Calculated properties

Crystal  Space group  System  Theory  Remark  Result  experiment
Ba2ZnO3  C2/c  -  PBE0@PBE  -  calculated Eg 5.42 eV  -
ordered TiS1.75Se0.25  R3m  -  RPBE  doubtful: it includes the strain energy of another functional's geometry  E_form -1.11 eV/atom  -
Pt4SiGe3  Pm  -0.5% biaxial strain in the (100) plane  PBEsol  -  density of electronic states g(E) within roughly 0.2 eV on either side of the Fermi level 0.237 states/eV per atom; strain energy per atom 0.566 meV atom⁻¹; average in-plane normal stress (+ tensile, − compressive) -1.105 GPa  -
ZnSiS3  Cc  +3% uniaxial strain parallel to [001]  PBEsol  -  electron effective mass 0.63 mₑ  -
InGaZnO4  R3m  -2.4% biaxial strain in the (0001) plane  PBEsol  -  strain perpendicular to the (0001) plane 2.288 %  -
2H-silicon carbide  P63mc  -  LDA  -  crystal density 3.257 g/cm³; average nearest-neighbor distance 1.876 Å; cell length a 3.064 Å; cell length c 5.029 Å; shortest Si nearest-neighbor distance 1.876 Å  density 3.2 g/cm³ (2H wurtzite, single crystal, X-ray density, X-ray diffraction), a = 3.081, c = 5.037 Å (2H, 300 K)
La (lanthanum)  Im-3m  under an applied pressure of 4 GPa  LDA  -  volume per atom 29.9 Å3/atom  La (Fm-3m) at ambient pressure: volume 37.03 Å³/atom (diffraction)
Cu2GaInO4  P-3m1  -  MACE-MPA-0 (machine-learned potential)  -  C44 27.30 GPa  -